## Ca4CdSn2 [R-3m]
r2SCAN results
density of states within about 0.4 eV of the Fermi energy: 0.220 states/eV per atom

## ZrNb2N [P4/nmm]
r2SCAN results
enthalpy of formation: -0.93 eV/atom

## BaGe2 [P-3m1]
SevenNet-l3i5 (machine-learned potential) results
cell volume per atom: 28.9 A^3/atom
measured: BaGe2 (I41/amd): volume 27.76 Å³/atom (diffraction)

## Fr2PtH2 [I4/mmm]
PBEsol results
enthalpy of formation: -0.24 eV/atom

## TlRbLi2TeSe [Pmm2], 3 + 3 superlattice
PBEsol results
harmonic average of the effective mass of holes over crystal directions: 0.527 m_e

## Pb2CdSe3 [Immm]
r2SCAN results
enthalpy of formation: -0.66 eV/atom

## TaPdPtNi [P4/nmm], superlattice with 1/1 periodicity
WC results
reflectance at 589 nm: 57.18 %
589 nm refractive index: 5.112
optical extinction coefficient at a wavelength of 589 nm: 3.225
193 nm refractive index: 1.369
optical extinction coefficient at a wavelength of 193 nm: 2.233

## TaTiCo2Pt2Al2 [P2/m], superlattice with 2/2 periodicity
EAM (force field) results
cell volume per atom: 14.7 A^3/atom

## Hf2ZrTaW4Si4 [Aem2], superlattice with 2/2 periodicity
HSE06 results
cell volume per atom: 15.9 A^3/atom

## SrMg2InO [P4/mmm]
PBEsol results
density of states within about 0.4 eV of the Fermi energy: 0.364 states/eV per atom

## Nd2InAl [P4/mmm]
r2SCAN results
calculated E_gap: 0.00 eV

## BaAu3Ga [I4mm]
MACE-MPA-0 (machine-learned potential) results
enthalpy of formation: -0.57 eV/atom